compound & space group & method & remark & result & measured \\
\hline
La$_{2}$SnO$_{5}$ & No. 62 & HSE06 hybrid DFT & - & calculated E$_{g}$^dir 4.70 eV; bandgap calculated with spin–orbit coupling (SOC) 4.61 eV; ρ$_{calc}$ 6.08 g/cm3; signed distance to the hull of all other phases (positive above) 34 meV atom⁻¹ & - \\
calcium fluoride phosphate (Ca$_{5}$(PO$_{4}$)$_{3}$F) & No. 176 & HSE06 hybrid DFT & - & calculated E$_{g}$^dir 7.53 eV & - \\
ZnGeTeO6 & P312 & HSE06 hybrid DFT & - & calculated E$_{g}$^dir 4.14 eV & - \\
antiperovskite Sr3SbN & Pm-3m & HSE06 hybrid DFT & - & calculated E$_{g}$^dir 0.95 eV & band gap = 1.15 eV (powder, diffuse reflectance) \\
CdO & P63/mmc & HSE06 hybrid DFT & - & calculated E$_{g}$^dir 1.37 eV; bandgap calculated with spin–orbit coupling (SOC) 1.10 eV; ρ$_{calc}$ 6.95 g/cm3; signed distance to the hull of all other phases (positive above) 8 meV atom⁻¹ & CdO (Fm-3m): smallest direct gap = 2.28 eV (100 K, thermoreflectance), optical gap = 2.1 eV (mostly optical values, may exceed electronic gap); CdO (cubic, Fm-3m): density = 8150 kg/m³ (298 K) \\
layered lithium niobite & - & HSE06 hybrid DFT & - & calculated E$_{g}$^dir 2.41 eV; bandgap calculated with spin–orbit coupling (SOC) 2.35 eV & - \\
Mg2Al3CrS8 & R-3m & HSE06 hybrid DFT & - & calculated E$_{g}$^dir 3.24 eV & - \\
corundum-type indium oxide & No. 167 & HSE06 hybrid DFT & - & calculated E$_{g}$^dir 2.80 eV & In2O3 (cubic, Ia-3): band gap = 2.8 eV (direct) \\
Mg$_{2}$VN$_{3}$ & No. 36 & HSE06 hybrid DFT & - & calculated E$_{g}$^dir 3.43 eV & - \\
HgCd$_{4}$Te$_{5}$ & No. 160 & HSE06+D3 & - & calculated E$_{g}$^dir 1.13 eV; bandgap calculated with spin–orbit coupling (SOC) 0.82 eV; ρ$_{calc}$ 6.38 g/cm3; signed distance to the hull of all other phases (positive above) 2 meV atom⁻¹ & HgCd4Te5 (alloy, F-43m): band gap = 1.05 eV (300 K, optical transmission) \\
Tl2MgCl4 & I4/mmm & HSE06 hybrid DFT & - & calculated E$_{g}$^dir 4.98 eV; bandgap calculated with spin–orbit coupling (SOC) 4.54 eV & - \\
BaNb2O6 & Pmma & r²SCANh & - & calculated E$_{g}$^dir 3.77 eV; bandgap calculated with spin–orbit coupling (SOC) 3.15 eV; ρ$_{calc}$ 5.52 g/cm3; signed distance to the hull of all other phases (positive above) 36 meV atom⁻¹ & BaNb2O6 (phase not stated): density = 5.44 g/cm³; BaNb2O6 (C2221): band gap = 3.84 eV (powder, diffuse reflectance) \\
stannite-type CuZn$_{2}$InSe$_{4}$ & - & HSE06 hybrid DFT & - & calculated E$_{g}$^dir 1.43 eV; bandgap calculated with spin–orbit coupling (SOC) 1.34 eV; ρ$_{calc}$ 5.40 g/cm3; signed distance to the hull of all other phases (positive above) 4 meV atom⁻¹ & - \\
InAl$_{2}$P$_{3}$ & No. 36 & HSE06 hybrid DFT & - & calculated E$_{g}$^dir 2.74 eV; ρ$_{calc}$ 3.28 g/cm3; signed distance to the hull of all other phases (positive above) 4 meV atom⁻¹ & - \\
TmSbO4 & P-1 & HSE06 hybrid DFT & 4f levels left out & calculated E$_{g}$^dir 4.40 eV; bandgap calculated with spin–orbit coupling (SOC) 4.33 eV & - \\
SrCa$_{4}$O$_{5}$ & No. 12 & r²SCANh & - & calculated E$_{g}$^dir 5.24 eV; bandgap calculated with spin–orbit coupling (SOC) 4.93 eV; ρ$_{calc}$ 3.78 g/cm3; signed distance to the hull of all other phases (positive above) 20 meV atom⁻¹ & - \\
Sc$_{2}$CBr$_{2}$ & No. 166 & HSE06+D3 & - & calculated E$_{g}$^dir 1.98 eV; bandgap calculated with spin–orbit coupling (SOC) 1.35 eV; ρ$_{calc}$ 4.57 g/cm3; signed distance to the hull of all other phases (positive above) -69 meV atom⁻¹ & - \\
NiV2Te2O10 & P-1 & HSE06 hybrid DFT & - & calculated E$_{g}$^dir 3.23 eV; bandgap calculated with spin–orbit coupling (SOC) 2.99 eV & - \\
HgCd$_{3}$S$_{4}$ & No. 215 & HSE06 hybrid DFT & - & calculated E$_{g}$^dir 1.63 eV; bandgap calculated with spin–orbit coupling (SOC) 1.61 eV; ρ$_{calc}$ 5.40 g/cm3; signed distance to the hull of all other phases (positive above) 3 meV atom⁻¹ & - \\
MgZn2Se3 & Cmc21 & r2SCAN meta-GGA & - & calculated E$_{g}$^dir 2.41 eV & - \\
LiTa$_{3}$O$_{8}$ & No. 14 & HSE06 hybrid DFT & - & calculated E$_{g}$^dir 5.33 eV; bandgap calculated with spin–orbit coupling (SOC) 5.23 eV; ρ$_{calc}$ 8.18 g/cm3; signed distance to the hull of all other phases (positive above) -6 meV atom⁻¹ & - \\
brookite TiO2 & Pbca & r²SCANh & - & calculated E$_{g}$^dir 3.60 eV; ρ$_{calc}$ 4.16 g/cm3; signed distance to the hull of all other phases (positive above) 6 meV atom⁻¹ & band gap = 3.1 eV (brookite), density = 4.11 g/cm³ (brookite, typical value for natural mineral) \\
Ag3SnTe3 & R-3 & HSE06 hybrid DFT & - & calculated E$_{g}$^dir 1.22 eV; ρ$_{calc}$ 5.66 g/cm3; signed distance to the hull of all other phases (positive above) 72 meV atom⁻¹ & - \\
CaBi2Ta2O9 & Cmc21 & HSE06 hybrid DFT & - & calculated E$_{g}$^dir 4.30 eV; bandgap calculated with spin–orbit coupling (SOC) 4.04 eV & - \\
K2NiF4-type CaNdAlO$_{4}$ & No. 107 & HSE06 hybrid DFT & 4f levels left out & calculated E$_{g}$^dir 5.16 eV; bandgap calculated with spin–orbit coupling (SOC) 4.61 eV & - \\
monoclinic lithium zirconate & - & HSE06 hybrid DFT & - & calculated E$_{g}$^dir 5.52 eV & smallest direct gap = 5.5 eV (powder, UV-vis diffuse reflectance) \\
PbCrO4 & Pnma & HSE06 hybrid DFT & - & calculated E$_{g}$^dir 2.96 eV & PbCrO4 (P21/c): band gap = 2.3 eV \\
Zn(IO3)2·H2O & P21/c & r²SCAN0 & - & calculated E$_{g}$^dir 6.30 eV; ρ$_{calc}$ 4.44 g/cm3; signed distance to the hull of all other phases (positive above) 27 meV atom⁻¹ & - \\
Fe$_{5}$Nb(PO$_{4}$)$_{6}$ & No. 146 & r²SCAN+U & - & calculated E$_{g}$^dir 1.67 eV & - \\
In$_{2}$SbAs & No. 115 & HSEsol & - & calculated E$_{g}$^dir 0.14 eV; bandgap calculated with spin–orbit coupling (SOC) 0.00 eV; ρ$_{calc}$ 5.76 g/cm3; signed distance to the hull of all other phases (positive above) 25 meV atom⁻¹ & InAs0.50Sb0.50 (alloy, zinc blende, F-43m): band gap = 0.11 eV (film, 5 K, magneto-infrared transmission) \\
Sr2YTaO6 & P21/c & HSE06 hybrid DFT & - & calculated E$_{g}$^dir 5.56 eV & optical gap = 4.7 eV (at room temperature, from the onset of optical absorption) \\
Ba$_{3}$NbAs$_{3}$O & No. 62 & HSE06 hybrid DFT & - & calculated E$_{g}$^dir 1.65 eV & - \\